Calculated properties

Task: estimate the AM05 result for CuAlSiSe4 (I-4).
Answer: effective mass of electrons 0.21 m0

Task: estimate the PET-OMat-S (machine-learned potential) result for AuInBi (P6$_3$mc) (remark: without LO-TO splitting).
Answer: highest Γ-point phonon frequency 116 cm-1

Q: What does r2SCAN+D3(BJ) give for Bi2Te3-type indium sesquitelluride (+4.5% [11$\bar{2}$0] uniaxial strain)?
A: The mean atomic volume is 31.3 Å³ per atom.
In the lab, unstrained In2Te3 (F-43m) shows a volume of 35.18 Å³/atom (diffraction).

Task: estimate the TASK result for ZrSi$_2$C$_3$ (Imm2).
Answer: hole effective mass m$_h$* harmonically averaged over directions 0.696 m0